formula & symmetry & system & functional & remark & result & experiment \\
\hline
Fe3Ge & Pm-3m & +1% uniaxial strain along [001] & SCAN+rVV10 & - & DOS within ~0.2 eV of E$_F$ 0.426 states/eV per atom; average band velocity magnitude at E$_F$ 4.974 10⁵ m/s; spin polarization near the Fermi level 11.87 %; maximum local spin moment 2.633 Bohr magnetons; ΔE vs. the undeformed cell 0.772 meV per atom; applied uniaxial stress (σ > 0 for tension) 1.832 GPa & unstrained Fe3Ge (Pm-3m): ordered moment 2.2 μB (for Fe, magnetization and Mossbauer spectroscopy) \\
U2RhTl8 & P4/mmm & - & HSE06 & - & DOS within ~0.4 eV of E$_F$ 0.558 states/eV per atom; spin polarization near the Fermi level 35.63 %; maximum local spin moment 2.299 Bohr magnetons & - \\
NiV2MoO6 & R3 & - & PBEsol & not the ground state & volumetric mass density 6.086 g/cm³; avg. NN distance r$_{NN}$ 1.938 Å; unit-cell edge length a 4.814 Å; unit cell dimension c 14.38 Å; average distance from the Ni site to its 6 nearest neighbors 2.020 Å & - \\
PbMn$_2$F$_6$ & P$\bar{3}$1m, trigonal & - & HSE06 & - & maximum local spin moment 4.642 Bohr magnetons & - \\
Hg3Zn2Te5 & R-3m & - & PBEsol & - & enthalpy of formation -0.09 eV atom⁻¹ & - \\
Cu$_6$InSn & P$\bar{6}$m2, hexagonal & +1.5% (0001) biaxial strain & PBEsol & - & DOS within ~0.2 eV of E$_F$ 0.310 states/eV per atom; ΔE vs. the undeformed cell 3.146 meV per atom; average in-plane stress (tensile positive) 2.571 GPa & - \\
Ag$_2$ZnSiTe$_4$ & I$\bar{4}$, tetragonal & - & PET-OMat-S+D3(BJ) (machine-learned potential) & - & bulk modulus K 48 GPa & - \\
CrRhGa & P3m1, trigonal & - & rMGGAC & doubtful & DOS within ~0.2 eV of E$_F$ 0.446 states/eV per atom; spin polarization near the Fermi level 55.17 %; maximum local spin moment 3.494 Bohr magnetons & - \\
FeO$_4$ & I$\bar{4}$2m, tetragonal & - & HSE06+D3 & doubtful: two programs disagree under rev-vdW-DF2 & calculated band-gap energy 1.98 eV & - \\
Fe$_2$CoAlC & P4/mmm, tetragonal & P = 1.5 GPa & r²SCAN & doubtful & orbital moment of the most magnetic element 0.035 Bohr magnetons & - \\
MgMnCu2N & P4/mmm & - & r²SCAN & - & unit-cell edge length a 4.046 Å; unit cell dimension c 3.803 Å; volumetric mass density 5.877 g/cm³; avg. NN distance r$_{NN}$ 2.125 Å & - \\
V$_2$Cr$_2$Al$_5$ & Immm, orthorhombic & +2% (001) biaxial strain & optPBE-vdW & - & DOS within ~0.2 eV of E$_F$ 0.752 states/eV per atom; spin polarization near the Fermi level -4.02 %; maximum local spin moment 1.245 Bohr magnetons & - \\